First-principles data

crystal, symmetry, measured, method, remark, energy of formation [eV per atom]
TiTaNb4N6, P-6m2, -, HSE, -, -1.34
GaAl2BSb4, R3m, -, r²SCAN, -, 0.02
LaScNiCu, Amm2, -, SCAN, doubtful: it includes the strain energy of another functional's geometry, -0.29
LaAgIn5, P4/mmm, -, TM, -, -0.30
Pt2CuLi, Fm-3m, -, LDA, -, -0.29
Rb2CsKAg4Te4, C2/m, -, rSCAN, doubtful: it includes the strain energy of another functional's geometry, -0.74
Ag3BiS4, I-42m, -, LDA, -, -0.10
MoRuCu, I4mm, -, optB88-vdW, -, 0.15
NaScTe2, P-3m1, -, MS2, -, -1.28
CaMgSi3, Pmn21, -, GGA-PBEsol, -, -0.10
ScCd3AlO6, R3m, -, GAM, doubtful: it includes the strain energy of another functional's geometry, -1.63
Pr2Ag2ZnHgGa4, C222, -, GGA-PBEsol, -, -0.41
HfTi3Sn2C6, P3m1, -, OFR2, doubtful: it includes the strain energy of another functional's geometry, 0.01
HfTiO4, Pmn21, "HfTiO4 (orthorhombic alpha-PbO2 type, disordered, Pbcn): formation enthalpy = -2034 kJ/mol (powder, 298 K, oxide-melt solution calorimetry with tabulated oxide enthalpies)", r²SCAN, -, -3.52
SrPH, R3m, -, WC, -, -0.78
YZnGa5, P4/mmm, -, r2SCAN+SOC, -, -0.26